We ran GGA-PBEsol on AlInV2O8 (C2/m) and found that its highest zone-centre vibration of the computed cell is 965.1 cm⁻¹ and its energy of mixing from InVO4 and AlVO4 in the Cmcm structure is -4.376 meV/atom. When YInO3 (Pnma) is calculated with r²SCAN, the static permittivity is 35.3. Experimentally, YInO3 (P63cm) has a static permittivity of 10 (295 K, impedance spectroscopy). We ran HSE on ZnV2O6 (C2) (+5.4% shear strain between [010] and [001]) and found that its calculated band gap is 4.09 eV. In experiments on unstrained ZnV2O6 (C2/m), the band gap is 2.09 eV (powder, diffuse reflectance). When AgBaCdPd (R3m) is calculated with HSE, the lowest optical phonon at the zone centre (negative if imaginary) is 52.72 cm⁻¹. When HfZrVN3 (P3m1) is calculated with PET-OMat-S (machine-learned potential) (remark: not the ground state), the bulk modulus is 233 GPa. When C3NbTaTi (P4mm) is calculated with r²SCAN, the density is 9.108 g/cm³, the mean distance to the nearest neighbour is 2.173 Å, the lattice constant a is 3.136 Å, the lattice constant c is 13.27 Å and the mean distance from the Ti site to its 6 nearest neighbours is 2.200 Å. When AgInMg2S4 (I-42m) is calculated with GGA-PBEsol, the bulk modulus is 60 GPa. When Al2B3N3P2 (R3m) is calculated with r²SCAN, the volume is 10.5 Å³ per atom.